Simulation summary

Ga6As5Sb (Pm, no. 6) was studied in GGA-PBEsol, where its volume equals 23.9 Å³/atom.

Within MS-B86bl, Hf2TaNbCr8 (P-4m2) is found to have a volume of 14.0 Å³/atom.

Sc4CPb2 (I4/mmm, no. 139) was studied in WC, where its volume equals 21.2 Å³/atom.

CaAgAs2 (P4/nmm, no. 129) was studied in SOGGA, where its volume equals 20.2 Å³/atom.

Within r²SCAN, Ti2Zr2O (P4/mmm, no. 123) (-1.6% biaxial strain in the (110) plane) is found to have a volume of 16.4 Å³/atom.

TaCrW2C3 (R3m) (at 3 GPa) was studied in r²SCAN, where its volume equals 10.9 Å³/atom.

Within GGA-PBEsol, Y5Ge2O12 (C2/m) (-1.2% uniaxial strain along [100]) is found to have a volume of 12.5 Å³/atom.

Within r²SCAN+rVV10, MnGa2Al6 (P-62m) is found to have a volume of 15.3 Å³/atom.

WMn2B4 (Immm, no. 71) (+4.5% biaxial strain in the (010) plane) was studied in r²SCAN (remark: doubtful), where its volume equals 9.1 Å³/atom.

Zr2Ag2ZnF14 (C2/m) was studied in HSE, where its volume equals 14.7 Å³/atom.

Within BEEF-vdW, Y2Ni4AlSi3 (P-4m2, no. 115) (+0.8% biaxial strain in the (001) plane) is found to have a volume of 15.4 Å³/atom.

Within LDA, C13H6F3I2N (P212121, no. 19) (at 4 GPa) is found to have a volume of 10.8 Å³/atom. In the lab, C13H6F3I2N (P212121) at ambient pressure shows a volume of 13.91 Å³/atom (120 K, diffraction).

MgMnCoPt (P-42m, no. 111) (+1% biaxial strain in the (100) plane) was studied in r²SCAN, where its volume equals 14.2 Å³/atom.

Within GGA-PBEsol, Ge3Si6C (R3m, no. 160) is found to have a volume of 18.8 Å³/atom.

Within GGA-PBEsol, Fe5Co6In (Immm, no. 71) is found to have a volume of 11.6 Å³/atom.

Ca2HfMoO6 (Fm-3m) was studied in SevenNet-0 (machine-learned potential), where its volume equals 13.5 Å³/atom.